DFT results

Li3PS4 (space group Pmn21, #31) | DFT-r2SCAN | hole conductivity effective mass (directional harmonic mean) 1.424 m₀
HfZrNb2N4 (space group Pmm2) | MACE-MPA-0 (machine-learned potential) | B0 309 GPa
SiSbAsO7 (space group P63, #173), at 10 GPa | DFT-PBE | relative volume change -12.21 %
TaNbAl6 (space group C2/m), at 4 GPa | DFT (LDA) | average volume per atom 15 A^3/atom
WNb (space group Pm-3m, #221) | DFT (LDA) | density of states N(E) averaged over approximately EF ± 0.2 eV 0.592 states/eV per atom | Fermi-surface average of vF 8.146 10⁵ m/s
Li16TaNbP8O (space group R3, #146), +1.5% biaxial strain parallel to (0001) | DFT-PBEsol | a 7.117 angstrom | c lattice constant 29.57 angstrom | density ρ 2.492 g/cm^3 | average nearest-neighbour interatomic distance 2.347 angstrom | d_min(Nb–first shell) 2.355 angstrom | longest Nb bond length in the first coordination shell 2.372 angstrom
ordered Ge0.2Si0.8 (space group R3m, #160), -1.5% biaxial strain parallel to (0001) | DFT-PBEsol | a 3.815 angstrom | c lattice constant 47.71 angstrom | density ρ 3.065 g/cm^3 | average nearest-neighbour interatomic distance 2.345 angstrom | d_min(Si–first shell) 2.340 angstrom | longest Si bond length in the first coordination shell 2.396 angstrom
K2Na3Br5 (space group I4/mmm), on the lattice of K2Na3Cl5 | DFT-PBEsol (remark: without LO-TO splitting) | highest-frequency Γ mode without LO–TO splitting 233 cm⁻¹
CaTaO3 (space group Pm-3m, #221) | MACE-MPA-0 (machine-learned potential) | average volume per atom 13 A^3/atom
ordered CdS0.5Se0.5 (space group R3m, #160), [11-20]–[0001] shear strain: +5.4% | HSE06@PBE | computed bandgap energy 1.4 eV
FeCoB2 (space group Pmn21, #31) | WC | net magnetic moment μ 0.3 μB/atom
BiSbO4 (space group Cmmm, #65), +1.6% biaxial strain parallel to (001) | DFT-PBEsol | a 7.254 angstrom | lattice parameter b 7.458 angstrom | c lattice constant 3.238 angstrom | density ρ 7.483 g/cm^3 | average nearest-neighbour interatomic distance 2.066 angstrom | d_min(Bi–first shell) 2.311 angstrom
ordered Bi2Se0.75S0.25 (space group P3m1, #156), uniaxial strain ε = +2.4% along [0001] | DFT-PBE (remark: doubtful) | energy relative to the unstrained structure 2.293 meV/atom
PdAu3 (space group Pm-3m, #221), using the NiAu3 cell parameters | DFT-PBE | computed bandgap energy 0.0 eV
fluorite TiO2 (space group Fm-3m) | SevenNet-0 (machine-learned potential) | Voigt–Reuss–Hill shear modulus 95.82 GPa | Young's modulus (Voigt–Reuss–Hill average) 256.4 GPa | elastic constant C11 566.4 GPa | elastic constant C12 112.8 GPa | elastic constant C44 49.08 GPa | VRH Poisson's ratio 0.338; vs experimental value: TiO2 (P42/mnm): Young's modulus = 285.1 GPa (Hill average of measured elastic constants); TiO2 (rutile, P42/mnm): Poisson's ratio = 0.27 (ceramic, fully dense); TiO2 (tetragonal): shear modulus = 113 GPa (polycrystal, 293 K)
PbCdGeSe4 (space group I-4, #82) | PBE0@PBE | computed bandgap energy 2.7 eV
ordered Hf0.25Zr0.5Ti0.25O2 (space group P-4m2, #115), at 16 GPa | SevenNet-l3i5 (machine-learned potential) | average volume per atom 10 A^3/atom
PbNiHfO4 (space group I4mm, #107) | rVV10 (remark: doubtful: the gap is so narrow that the bands may be crossed or inverted) | computed lowest direct band-gap energy E_dir 0.223 eV
SnCdS2 (space group P4/mmm, #123) | vdW-DF-C09 | average volume per atom 22 A^3/atom
SnSi3Ge4 (space group P-43m) | DFT-PBEsol (remark: doubtful: the gap is so narrow that the bands may be inverted) | me* 0.08 m₀
rhombohedral KNbO3 (space group R3m, #160), +0.8% biaxial strain parallel to (0001) | WC | me* 1.11 m₀
Pb2ZnSeTe2 (space group P3m1, #156), at 3 GPa | PET-OMat-S (machine-learned potential) | average volume per atom 28 A^3/atom
ordered W0.5Mo0.5S2 (space group P-6m2, #187), +1.5% biaxial strain parallel to (0001) | PET-OMAD-S+D3(BJ) (machine-learned potential) | energy relative to the unstrained structure 7.071 meV/atom | mean in-plane stress σ∥ (positive = tensile) 4.456 GPa
AuBr (space group I41/amd), at 2 GPa | DFT-r2SCAN | hole conductivity effective mass (directional harmonic mean) 0.470 m₀